[rMS-RPBEl] MgZnS2 (P3m1): computed band gap = 2.81 eV
[DFT-r2SCAN] TiNbRu3Al3 (Pmm2): computed band gap = 0.00 eV
[DFT-HSE06] Hf2S (P63/mmc): computed band gap = 0.00 eV
[DFT-HSE06] TaNb3Co2Si4 (C2): computed band gap = 0.00 eV
[DFT-PBEsol] Ti3Nb2V2 (C2/m): computed band gap = 0.00 eV
[DD-r2SCANH] C2H3P (Cmc21), external pressure of 3 GPa: computed band gap = 4.74 eV
[DFT-PBEsol] In2NSb (R3m), sheared by +1.5% between the [0001] and [11-20] axes: computed band gap = 0.00 eV
[HSE06+D3(BJ)] α-nitrogen (Pa-3), uniaxial strain ∥ [110]: -1.2%: computed band gap = 9.40 eV; vs measured: N2 (Pa-3): optical gap = 8.5 eV (film, 6 K, VUV absorption)
[DFT-HSE06] Si5Ge4Sn (Imm2), uniaxial strain ∥ [001]: +2.4%: computed band gap = 0.76 eV
[DFT (LDA)] Nb2NiPt (P2/m), under biaxial strain of +1.5% in the (001) plane: computed band gap = 0.00 eV
[DFT-HSE06] V3Ru3Ga2 (R3m): computed band gap = 0.00 eV
[DFT-HSE06] CdAl2O4 (R3m): computed band gap = 3.71 eV
[DFT (LDA)] C8H10ClNO (P-1): computed band gap = 2.75 eV
[r2SCAN+D3(BJ)-ATM] C28H22O2S4 (P21/c), external pressure of 2 GPa: computed band gap = 1.12 eV
[DFT-PBEsol] BaSe2O (P-421m): computed band gap = 0.00 eV
[optB88-vdW] double perovskite Cs2KBiBr6: computed band gap = 3.40 eV
[DFT-r2SCAN] Sn2CoNi9 (P4/mmm): computed band gap = 0.00 eV
[MN15] wurtzite magnesium selenide, uniaxial strain ∥ [11-20]: -0.75%: computed band gap = 4.74 eV; vs measured: unstrained MgSe (zinc blende, F-43m): band gap = 4.05 eV (300 K)
[DFT-HSE06] Mn2PtPdNi2 (P4/mmm), external pressure of 6 GPa: computed band gap = 0.00 eV
[HSE12s+SOC] CoAu3Sn4 (P-3m1): computed band gap = 0.00 eV
[v2-sregTM] CsEuTe2 (P63/mmc), -2.4% uniaxial strain along [0001]: computed band gap = 0.00 eV
[TM] WAg12 (Im-3): computed band gap = 0.00 eV
[DFT-HSE06] LiLaO2 (P4/nmm), constrained to the LiYO2 lattice: computed band gap = 2.12 eV
[HISS] LiIrSi2O6 (R3): computed band gap = 5.94 eV